crystal  space group  observed  method  computed band gap [eV]
KSiB₆P  R3m  -  HSE06 hybrid DFT  3.7
LiAlS2  I-42d  -  r2SCANh  4.6
CsLiCdSe2  I-4m2  -  HSE06 hybrid DFT  2.6
La₂ZnVO₆  P2₁/c  -  r2SCAN+U  1.1
NaCu3Se2  P4/nmm  -  HSE06 hybrid DFT  0.5
defect chalcopyrite ZnGa₂Se₄  -  band gap 2.47 eV (powder, 295 K, diffuse reflectance)  HSE06 hybrid DFT  2.5
Ca₃La₂Pb₃  P6₃/mcm  -  r2SCAN+rVV10  0.0
Li₂CeCl₆  P3̄1m  -  r2SCAN+rVV10  1.9
BaSrI₃  Cmc2₁  -  r2SCAN+rVV10  0.6
SrY2Se4  C2/m  -  DD-RSH-CAM with spin-orbit coupling  2.9
demicheleite-(I) (BiSI)  Pnma  optical gap 1.58 eV (light polarised E perpendicular to c)  an optimally tuned hybrid with spin-orbit coupling  1.9
LuCuW₂O₈  P1̄  -  HSE06 hybrid DFT  2.3
orthorhombic perovskite BaUO₃  -  -  r2SCAN meta-GGA  0.5
Al₂SiO₂N₂  P2₁/m  Al2SiO2N2 (beta-sialon, P63/m): band gap 5.0 eV (ceramic)  HSE06 hybrid DFT  4.0
CsTlHfO₃  Cmcm  -  HSE06 hybrid DFT  4.0
Li7Ag5S6  P1  -  r2SCAN+rVV10  2.1